PBE gives Ag a mean Fermi speed of 13.87 10⁵ m/s, a Voigt–Reuss–Hill shear modulus of 27.53 GPa, a polycrystalline Young's modulus (Hill) of 75.08 GPa, an elastic stiffness coefficient c11 of 111.4 GPa, an elastic stiffness coefficient c12 of 81.80 GPa and an elastic stiffness coefficient c44 of 41.65 GPa. When Ag (Fm-3m) is measured, the shear modulus is 30.3 GPa (fcc), the Young's modulus is 82.7 GPa (293 K, isotropic aggregate), the C11 is 124 GPa (single crystal, 300 K), the C12 is 93.67 GPa (300 K, adiabatic) and the C44 is 43.7 GPa (single crystal, 293 K, isothermal).
PBEsol predicts that δ-WN ((0001)-plane biaxial strain: +1%) has a mean Fermi speed of 7.216 10⁵ m/s, an energy difference ΔE with respect to the unstrained lattice of 4.020 meV per atom and a mean biaxial stress (tension positive) of 6.556 GPa.
PBEsol gives Cu3Au-type PtNi3 (remark: doubtful) a mean Fermi speed of 2.254 10⁵ m/s.
LDA predicts that ordered AlSb0.5P0.5 (P-6m2, hexagonal) has a mean Fermi speed of 5.583 10⁵ m/s.